Computed values

We ran vdW-DF-cx on Ag2AlBS4 (I-4, tetragonal) and found that its calculated direct band gap is 2.361 eV.
We ran GW (G0W0@PBEsol) on KLiO (Cmce, orthorhombic) (+1.5% shear, axes [100] and [010]) and found that its calculated direct band gap is 4.603 eV.
When CdCl3 (C2, monoclinic) is calculated with HSE06, the calculated direct band gap is 4.361 eV.
When wurtzite gallium monophosphide (P6_3mc, hexagonal) is calculated with HSE06, the calculated direct band gap is 2.182 eV. Experimentally, GaP (wurtzite, P63mc) has a band gap of 2.13 eV (nanostructure, 4 K).
When ZnWO4 (zinc tungsten oxide) (I4_1/a, tetragonal) is calculated with HSE06, the calculated direct band gap is 4.005 eV.
We ran PBEsol on CaSb2SnO6 (R3, rhombohedral) and found that its calculated direct band gap is 3.127 eV.
We ran evGW0@r2SCAN on RuAl2 (Fddd, orthorhombic) (+0.75% strain applied along the [010] axis) and found that its calculated direct band gap is 1.549 eV.
We ran LMBJ on YGe2TaO8 (I-4, tetragonal) and found that its calculated direct band gap is 5.136 eV.
When AgInGeSe4 (I-4, tetragonal) (+0.5% strain applied along the [001] axis) is calculated with HSE06, the calculated direct band gap is 1.899 eV, the E_strain is 0.055 meV per atom and the uniaxial stress σ (positive in tension) is 0.135 GPa.
When BaMg2Sb2O8 (R-3, rhombohedral) (same cell size and shape as BaMg2As2O8) is calculated with evGW@r2SCAN, the calculated direct band gap is 5.474 eV.
When CaTiN2 (P4/nmm) is calculated with HSE06, the calculated direct band gap is 1.953 eV.
We ran PBEsol+D3(BJ) on LaCuS2 (P3m1, trigonal) and found that its calculated direct band gap is 1.822 eV.